DFT results

Calculations on defect chalcopyrite ZnGa2Se4 in I-4 with HSE06 hybrid DFT yield a lattice constant c of 10.961 Å. When ZnGa2Se4 (I-4) is measured, a = 5.496, c = 10.99 Å (thiogallate). Calculations on OTl2 in R-3m with HSE06 hybrid DFT yield a lattice constant c of 39.813 Å. In the lab, it shows a = 3.516, c = 37.84 Å (anti-CdI2 polytype, rhombohedral). Calculations on GaInO3 II with r2SCAN meta-GGA yield a lattice constant c of 12.047 Å. As measured, GaInO3 (P63/mmc) has a = 3.31, c = 12.039 Å (diffraction). Calculations on CaC2-type BaC2 with HSE06 hybrid DFT yield a lattice constant c of 7.217 Å. When it is measured, a = 4.396, c = 7.109 Å (tetragonal, CaC2 type).